Crystal; Symmetry; System; Functional; Remark; Highest phonon wavenumber at q = 0 (without LO–TO splitting) [cm^-1]; experiment
Y2IrCuC; P4/mmm; -; HSE06; without LO-TO splitting; 856; -
tetragonal YTiSb; P4/nmm; -; PBEsol; without LO-TO splitting; 255; -
monoclinic Cu2In2S3Te; C2; applied [100]–[010] shear of +1.2%; PBEsol; without LO-TO splitting; 302; -
orthorhombic W2NiB2; Immm; -; PET-OMAD-S (machine-learned potential); without LO-TO splitting; 666; -
tetragonal MoCu2Ni; P4/mmm; -; HSE12s; "doubtful: a missing or small moment may come from starting with too little spin, or none; without LO-TO splitting"; 243; -
Heusler TiCo2Al; Fm-3m; -; MACE-MPA-0 (machine-learned potential); without LO-TO splitting; 339; -
rhombohedral InGa4PAs4; R3m; +1.5% equibiaxial strain in (0001), other strain components zero; r2SCAN; without LO-TO splitting; 354; -
tetragonal Sc2ZrIn; P4/mmm; -; HSE06; without LO-TO splitting; 212; -
tetragonal LaRh2P2; I4/mmm; -; PBEsol; without LO-TO splitting; 341; -
monoclinic Fr2Ag3I2Br3; C2/m; -; r2SCAN; without LO-TO splitting; 145; -
ZrTaV4; F-43m; -; HSE06; without LO-TO splitting; 239; -
tetragonal Cd2HgTe3; P-4m2; -; PBEsol; without LO-TO splitting; 156; -
trigonal LaH2I; P-3m1; applied [11-20]–[0001] shear of +3.6%; r²SCAN+D3(BJ); without LO-TO splitting; 1051; -
rhombohedral Ba4SrTe5; R-3m; +3.6% [0001] uniaxial strain, lateral dimensions fixed; PBEsol; without LO-TO splitting; 140; -
AgSnGaF6; P312; at 20 GPa; PBEsol; without LO-TO splitting; 567; -
NbTiCN; P-6m2; -; PBEsol; without LO-TO splitting; 648; -
tetragonal AgNi2AlO4; I-42m; lattice fixed to that of AgZn2AlO4; PET-OMat-S (machine-learned potential); without LO-TO splitting; 694; -
Ga4P3Sb; Amm2; on the lattice of In4P3Sb; PET-OMat-S+D3(BJ) (machine-learned potential); without LO-TO splitting; 269; -
tetragonal Sc3Cu2Zn; P4/mmm; uniaxially strained by -0.5% along [110]; PBEsol; without LO-TO splitting; 237; -
rhombohedral Mg2In3GaO8; R-3m; -3.6% equibiaxial strain in (11-20), other strain components zero; PBEsol; without LO-TO splitting; 675; -
hexagonal YScCO; P6_3mc; -; HSE06; without LO-TO splitting; 657; -
tetragonal Pt2CuIn; I4/mmm; -; PET-OMAD-S (machine-learned potential); without LO-TO splitting; 200; -
tetragonal K2CaCdSb2; P-4m2; uniaxially strained by -1.2% along [100]; PBEsol; without LO-TO splitting; 211; -
orthorhombic Bi2Te2Se; Immm; -; MACE-MPA-0 (machine-learned potential); without LO-TO splitting; 125; Bi2Te2Se (R-3m): highest zone-centre phonon = 157.7 cm⁻¹ (8 K, Raman scattering)